Task: estimate the DFT-LDA result for K2GaBiO4 [P2/m].
Answer: V/N 14.2 Å³ per atom

Q: What does PET-OMAD-S (machine-learned potential) give for AgPN2 [I-42d] (at 4 GPa)?
A: The V/N is 10.7 Å³ per atom.

Q: What does vdW-DF-cx give for Zn2InNO2 [Cmc2_1]?
A: The V/N is 13.3 Å³ per atom.

Q: What does vdW-DF-C09 give for half-Heusler TiIrAs (-1% biaxial strain in the (001) plane)?
A: The V/N is 17.0 Å³ per atom.

Task: estimate the PET-OMAD-S (machine-learned potential) result for MgCdZn2S4 [Amm2].
Answer: V/N 22.4 Å³ per atom

Task: estimate the MACE-MPA-0 (machine-learned potential) result for ErPdBi [F-43m].
Answer: V/N 24.8 Å³ per atom

Q: What does r²SCAN+D3(BJ) give for RbMgRhCl6 [P312]?
A: The V/N is 27.6 Å³ per atom.

Task: estimate the HSE06+D3(BJ) result for Si3GeS4Se4 [Imm2].
Answer: V/N 23.7 Å³ per atom

Q: What does GGA-PBEsol give for Na2ScSbS4 [P2/m]?
A: The V/N is 21.1 Å³ per atom.

Task: estimate the HSE06 hybrid DFT result for Tl2Ga2AlSb5 [R3m].
Answer: V/N 32.1 Å³ per atom

When NaNO2 (Imm2) is measured, the volume is 13.92 Å³/atom (diffraction).
Q: What does vdW-DF3-opt2 give for sodium nitrite [Amm2]?
A: The V/N is 13.0 Å³ per atom.

As measured, CdO (Fm-3m) has a volume of 12.95 Å³/atom (diffraction).
Q: What does GGA-PBEsol give for cadmium oxide [P3m1]?
A: The V/N is 16.1 Å³ per atom.

In the lab, LiI (Fm-3m) shows a volume of 27.00 Å³/atom (diffraction).
Task: estimate the PET-OMat-S+D3(BJ) (machine-learned potential) result for lithium iodide [P-3m1].
Answer: V/N 30.6 Å³ per atom

Q: What does HSE06 hybrid DFT give for MgLaScCd [F-43m] (-1% uniaxial strain along [100])?
A: The V/N is 26.7 Å³ per atom.

Q: What does PET-OMat-S (machine-learned potential) give for SrAuP [Cmc21]?
A: The V/N is 25.4 Å³ per atom.

Task: estimate the PET-OMat-S (machine-learned potential) result for Hf2NbAs [P4/mmm].
Answer: V/N 19.1 Å³ per atom

Q: What does PET-OMat-S (machine-learned potential) give for YFe2S3 [P-3m1] (remark: not the ground state)?
A: The V/N is 17.1 Å³ per atom.

Q: What does HSE06 hybrid DFT give for ZnCd3O4 [Pmmm]?
A: The V/N is 12.3 Å³ per atom.

Task: estimate the r2SCAN meta-GGA result for Sr2RuGa [R3m] (-0.75% biaxial strain in the (0001) plane).
Answer: V/N 32.7 Å³ per atom

Task: estimate the BLYP result for Ta2VMo [Fm-3m].
Answer: V/N 17.0 Å³ per atom

Q: What does r²SCAN+SOC give for Pd7In [I4/mmm]?
A: The V/N is 15.4 Å³ per atom.

Task: estimate the r²SCAN+SOC result for BaZnGa2Al [I-4m2].
Answer: V/N 22.1 Å³ per atom

Q: What does PET-MAD-S 1.6 (machine-learned potential) give for Zr2RhAu [P4/mmm] (remark: doubtful: it relaxed to a cell whose proportions differ from the given one's by over 8%)?
A: The V/N is 18.9 Å³ per atom.

Q: What does HISS give for V4AlMo3 [Fmmm]?
A: The V/N is 14.0 Å³ per atom.